Calculated properties

formula	space group	case	method	remark	result	lab value
wurtzite-derived Mg2N3P	-	-	PET-OMat-S (machine-learned potential)	-	volume 11.0 Å³/atom	volume 10.87 Å³/atom (diffraction)
orthorhombic BiGa4PSb2	Pmm2	-	SevenNet-0 (machine-learned potential)	-	volume 28.2 Å³/atom	-
trigonal Hf2SSe5V	P3m1	-	rVV10	-	volume 23.7 Å³/atom	-
tetragonal P2Ru2Y	I4/mmm	-	r2SCAN+rVV10	doubtful: it includes the strain energy of another functional's geometry	energy of formation -1.14 eV/atom	-
tetragonal PdTiZr	P4/mmm	-	HSE06	-	elastic constant C33 186.6 GPa; elastic constant C44 70.88 GPa; Poisson's ratio (Hill average) 0.318; longitudinal speed of sound in a polycrystal 5.363 km/s; transverse speed of sound in a polycrystal 2.773 km/s; elastic Debye temperature 352.9 K	-
Cu2SiS3	Cmc21	-2% uniaxial strain along [100]	r2SCAN+rVV10	-	volume 17.1 Å³/atom	-
orthorhombic C2Nb2Ti	Immm	-	r2SCAN	without LO-TO splitting	top optical phonon 641 cm-1	-
monoclinic GeHg2SiTe2	Pm	-	N12-SX	-	density of states within about 0.4 eV of the Fermi level 0.229 states/eV per atom	-
Heusler MnRh2Sn	Fm-3m	-	optPBE-vdW	-	net moment 1.18 μB/atom	saturation moment per atom 0.775 μB (L2_1)
tetragonal Ag2BO4Sc	I-4	sheared by +1.2% between the [100] and [001] axes	HSE06	-	calculated band gap 2.36 eV	-
tetragonal Al5Cu4Rh	P4/mmm	-	r2SCAN	-	calculated band gap 0.00 eV	-
monoclinic BaO3P	C2/m	-	PBEsol	doubtful: it relaxed to a cell whose proportions differ from the given one's by over 8%; without LO-TO splitting	top optical phonon 697 cm-1	-
Hf3TiRh4P4	P-43m	on the lattice of Hf3TiRh4As4	HSE06	-	calculated band gap 1.41 eV	-
tetragonal CaLiSn	I4/mmm	-	OFR2	-	volume 25.3 Å³/atom	-
hexagonal C3FLa2NaO9	P-6m2	-	r2SCAN	-	lattice constant a 5.099 Å; lattice constant c 8.657 Å; density 4.258 g/cm³; mean distance to the nearest neighbour 1.558 Å	-
tetragonal NiRh2W	I4/mmm	-	PBEsol	without LO-TO splitting	top optical phonon 235 cm-1	-
cubic GeMg4O8Si	F-43m	-	r2SCAN+D3(BJ)-ATM	-	energy of formation -2.83 eV/atom	-
cubic AuNiTe	F-43m	lattice parameters set to NiCuTe values	r2SCAN+rVV10	-	density of states within about 0.2 eV of the Fermi level 0.379 states/eV per atom; mean Fermi velocity 8.086 10⁵ m/s; largest spin moment on one atom 0.000 μB	-
cubic Na2S	-	-	PET-OMAD-S (machine-learned potential)	-	energy of formation -1.07 eV/atom	formation enthalpy -372 kJ/mol, or -1.29 eV/atom (cubic, 298 K)
tetragonal Al4Pt2RhRu	P4mm	-	optB86b-vdW	-	density of states within about 0.2 eV of the Fermi level 0.289 states/eV per atom	-
orthorhombic CNbSiW	Pmm2	lattice parameters set to WMoCSi values	LDA (VWN)	-	density of states within about 0.2 eV of the Fermi level 0.581 states/eV per atom; mean Fermi velocity 3.561 10⁵ m/s	-
SrPtSb	P-6m2	-	HSE06	-	calculated band gap 0.00 eV	-
trigonal Pt4SSe7	P3m1	-	optB86b-vdW	-	density of states within about 0.4 eV of the Fermi level 0.243 states/eV per atom	-
AgScTe2	P-4m2	-	r2SCAN	-	volume 34.0 Å³/atom	-
cubic La2SiZn	Fm-3m	lattice parameters set to La2AgSi values	r2SCAN	-	electron-phonon coupling constant λ 0.522; electrons' mean free path at 300 K 5.220 nm	-
rhombohedral GeInTe2	R-3m	+3% biaxial strain in (0001), no Poisson relaxation	PBEsol	-	lowest optical phonon at the zone centre (negative if imaginary) 33.32 cm⁻¹	-
monoclinic Cd2Cl2P	C2/m	-	r2SCAN	-	density 4.446 g/cm³; mean distance to the nearest neighbour 2.443 Å; lattice constant a 8.865 Å; lattice constant b 7.978 Å; lattice constant c 7.660 Å; β of the conventional cell 115.7 °	-
cubic CuPdY2	Fm-3m	-	PBEsol	without LO-TO splitting	top optical phonon 169 cm-1	-
tetragonal AgEuFSe	P4/nmm	-	HSE06	-	largest spin moment on one atom 6.874 μB	-
FeMoAl	P-3m1	-	EAM (force field)	not the ground state; doubtful: it relaxed to a cell whose proportions differ from the given one's by over 8%	elastic Debye temperature 352.8 K	-
tetragonal B2BaC2	I4/mcm	-	PET-OMAD-S (machine-learned potential)	-	lowest optical phonon at the zone centre (negative if imaginary) 102.7 cm⁻¹; mean lattice thermal conductivity at 300 K 34.41 W/(m K); lattice thermal conductivity across the c axis at 300 K 45.41 W/(m K); lattice thermal conductivity along the c axis at 300 K 12.42 W/(m K); mean lattice thermal conductivity at 300 K with a single isotope of each element 37.74 W/(m K)	-
monoclinic Hg3MgS2Te2	Pm	-	r2SCAN	-	energy of formation -0.43 eV/atom	-